compound  symmetry  system  functional  remark  calculated band gap [eV]  experiment
CuFSeSr  P4/nmm  at the lattice parameters of SrCuSF  DFT-PBEsol  -  1.69  CuFSeSr (P4/nmm): optical gap 2.8 eV (at an unstated temperature, by optical transmission, on a film)
MgCd3SeTe3  Pm  -  DFT-PBEsol  -  0.62  -
germanium (Ge)  P43212  ε_biax = -1.5% in the (001) plane  DFT-r2SCAN  -  0.79  -
BiMgSbSn  R3m  -  DFT-HSE06  -  0.00  -
CdPbS4Sn2  P2/m  -  DFT-PBEsol  -  0.00  -
GeNbZr  P4/nmm  -  DFT-HSE06  -  0.00  -
cubic antiperovskite Ca3GeO  Pm-3m  -  DFT-HSE06  -  0.51  Ca3GeO (Imma): band gap 0.8 eV (powder, diffuse reflectance)
cubic vanadium carbide  -  -  HISS  -  0.00  band gap 0 eV (NaCl type, a metal, no gap)
Mo4S3SeTe4  P3m1  ε_biax = -1.6% in the (0001) plane  DFT-HSE06  -  0.00  -
ordered In0.75Al0.25P  I-42m  -  DFT-PBEsol  -  1.16  In0.75Al0.25P (alloy, P63mc): band gap 2.05 eV (nanostructure, 300 K, cathodoluminescence)
zinc metatitanate (ZnTiO3)  Cmc21  uniaxial [010] strain of +1.5%  OFR2  -  2.40  unstrained ZnTiO3 (R-3): band gap 3.1 eV
Ca2O4Pt  Cmmm  -  B1WC  -  2.91  -
delafossite CuO2Y  R-3m  +2.4% equibiaxial strain in (0001), other strain components zero  LDA+U  -  3.18  unstrained CuO2Y (phase not stated): optical gap 3.5 eV
AsIn4P2Sb  P-42m  -  M08-HX  -  2.54  -
Ir3Mg  Imm2  pressure: 6 GPa  HISS+SOC  -  0.00  -
MgY2Zn  Fm-3m  -  DFT-HSE06  -  0.00  -
Mg2O6SrTe  R-3  pressure: 5 GPa  DFT-PBEsol  -  3.26  -
Ga4HgP4Te  R3m  ε_biax = -2.4% in the (0001) plane  DFT-HSE06  doubtful  0.32  -
ordered Ga2Te2.5S0.5  Cm  -  DFT-PBEsol  -  0.61  -
HfS4Sn  P3m1  ε_biax = -0.75% in the (0001) plane  HSE06+D3(BJ)  -  1.96  -
LaSi2Zn2  P4/mmm  at the lattice parameters of Mg2LaSi2  DFT-HSE06  -  0.00  -
LiIn2SbTe2  I-4m2  +1.5% biaxial strain in the (110) plane, other dimensions held  DFT-r2SCAN  -  0.69  -
beta-beryllium nitride  -  -  DFT-HSE06  -  4.69  Be3N2 (Ia-3): band gap 3.8 eV (film, ellipsometry)
Mo4N2PSn  P-6m2  at the lattice parameters of Ti4SnPN2  DFT-PBEsol  -  0.00  -